Computed values

Task: estimate the PBEsol+D3(BJ) result for the (010) surface plane of orthorhombic cadmium zinc sulfide (Cd4ZnS5) (#44) (10.2 Å thick).
Answer: IP 5.99 eV

Task: estimate the HSE06 result for the (110) surface plane of monoclinic Nb-V compound Nb5V (#12) (6.1 Å thick).
Answer: density of states within about 0.2 eV of the Fermi energy 0.862 states/eV per atom

Task: estimate the HSE06 result for the (11-20) surface plane of rhombohedral potassium thallium iodide (KTlI2) (#166) (7.4 Å thick).
Answer: surface energy 0.16 J/m²

Q: What does LDA give for cubic potassium vanadium bromide (K2VBr6) (#225) (remark: doubtful: it includes the strain energy of another functional's geometry)?
A: The E_f is -1.50 eV per atom.

Task: estimate the HSE06 result for Al_Zn (site 2 of 2) in tetragonal Mg-Rh-Zn compound MgRh5Zn4 (#123) (1-in-16 replacement) (remark: doubtful: it includes the strain energy of another functional's geometry).
Answer: substitution energy E_sub -1.97 eV

Q: What does PET-OMat-S (machine-learned potential) give for hexagonal Sc-Ti-Zn compound Sc2TiZn6 (#191)?
A: The E_f is -0.30 eV per atom.

Task: estimate the vdW-DF3-opt1 result for the (100) surface plane of orthorhombic Nb-Au compound Nb5Au (#65) (6.9 Å thick).
Answer: density of states within about 0.2 eV of the Fermi energy 1.289 states/eV per atom

Experimentally, AgGaSe2 (I-42d) has a volume of 24.26 Å³/atom (diffraction).
Task: estimate the PBEsol result for chalcopyrite silver gallium selenide (#122).
Answer: mean atomic volume 24.5 Å3/atom

Q: What does mBEEF give for In_Mg in orthorhombic Mg-Ga compound MgGa (#63) (1-in-12 replacement)?
A: The density of states within about 0.4 eV of the Fermi energy is 0.278 states/eV per atom.

Task: estimate the r2SCAN+D3(BJ) result for the (100) surface of NaLiZnO2 (C2/m) (15.8 Å film).
Answer: surface energy 0.77 J/m²

Q: What does r2SCAN give for neutral V_Sc in trigonal scandium palladium aluminum silicide (Sc3Pd2Al3Si) (#157) (54-atom host supercell)?
A: The density of states within about 0.4 eV of the Fermi energy is 0.425 states/eV per atom.

Task: estimate the PET-OMAD-S (machine-learned potential) result for Pt4AgZn5 (P4/mmm) (remark: without LO-TO splitting).
Answer: highest optical phonon frequency at Γ 216 cm-1

Task: estimate the PBEsol result for the (110) surface of Na2LiRhH6 (Fm-3m) (7.6 Å film).
Answer: electron affinity (EA) 2.75 eV

Task: estimate the r2SCAN result for Dy3PdIn5 (P-62m).
Answer: E_f -0.71 eV per atom

Q: What does WC give for the (100) surface of Sc4AsS3 (I4/mmm) (5.2 Å film) (remark: doubtful)?
A: The density of states within about 0.2 eV of the Fermi energy is 0.531 states/eV per atom.

Q: What does r2SCAN give for Pt_Si (site 1 of 2) in two-layer pseudowollastonite (calcium metasilicate) (#15) (1-in-6 replacement)?
A: The M_tot per cell is 2 μ_B and the largest local spin magnetic moment μ_spin is 0.734 μ_B.